DFT results

crystal & symmetry & system & functional & remark & result & measured \\
\hline
BaMgSiS$_4$ & P2$_1$/m, monoclinic & antimony substitutional on magnesium (Sb$_{Mg}$), on 1 of 4 sublattice sites & DFT-PBEsol & - & substitution energy E$_{sub}$ 3.66 eV & - \\
D019 TiCo$_3$ & - & - & MACE-MPA-0 (machine-learned potential) & - & atomic volume 11.8 A^3/atom & TiCo3 (Pm-3m): volume 11.38 Å³/atom (diffraction) \\
Y$_3$Ag$_3$Al$_7$Ge & P$\bar{1}$, triclinic & intermediate defect pair & DFT-r2SCAN & - & density of states within about 0.4 eV of the Fermi energy 0.377 states/eV per atom; pair interaction energy (negative = attractive) -0.057 eV & - \\
Zr$_2$TiCN$_2$ & P3m1, trigonal & tin substitutional on zirconium (Sn$_{Zr}$) (next to 3 C and 3 N), on 1 of 8 sublattice sites & vdW-DF-cx & - & density of states within about 0.4 eV of the Fermi energy 0.335 states/eV per atom & - \\
Mg$_2$LaZn$_2$Sn$_2$ & - & (11$\bar{2}$0) surface slab, film thickness ~9 Å, plane indexed on the ordered lattice, In replacing the outermost Mg atoms & DFT-HSE06 & - & workfunction 3.85 eV & - \\
Y$_2$Ta$_2$C$_3$ & C2/m, monoclinic & (001) face, 5.4 Å thick & DFT-HSE06 & doubtful: it includes the strain energy of another functional's geometry & surface energy 2.08 J/m^2 & - \\
Fe$_3$Pt$_2$Ni & P4/mmm, tetragonal & (110) face, 5.6 Å thick & HISS & - & total magnetic moment per atom 1.93 μ_B/atom & - \\
ordered Ba$_{0.25}$Sr$_{0.5}$Ca$_{0.25}$Se & P2/m, monoclinic & - & DFT-HSE06 & - & calculated largest spacing between adjacent energy levels near the Fermi level 2.942 eV; calculated HOMO-LUMO energy gap ΔE$_{HL}$ 2.942 eV & - \\
Rb$_2$MgFeH$_6$ & P$\bar{3}$m1, trigonal & (11$\bar{2}$0) face, 11.9 Å thick & DFT-HSE06 & - & calculated minimum direct energy gap 2.227 eV & - \\
potassium manganese chloride (KMnCl$_3$) & P$\bar{1}$, triclinic & neutral vacant manganese site (Va$_{Mn}$), 30-site supercell & DFT-PBEsol & - & cell spin magnetic moment 3 μ_B; maximum atom-resolved spin moment 4.167 μ_B & - \\
RhCo$_3$ & Pm$\bar{3}$m, cubic & (311) face, 6.5 Å thick & DFT-r2SCAN & - & surface energy 2.48 J/m^2 & - \\
ordered Ge$_{0.5}$Si$_{0.5}$O$_2$ & Pc, monoclinic & - & PBEsol+D3(BJ) & - & calculated largest spacing between adjacent energy levels near the Fermi level 4.498 eV; calculated HOMO-LUMO energy gap ΔE$_{HL}$ 4.498 eV & - \\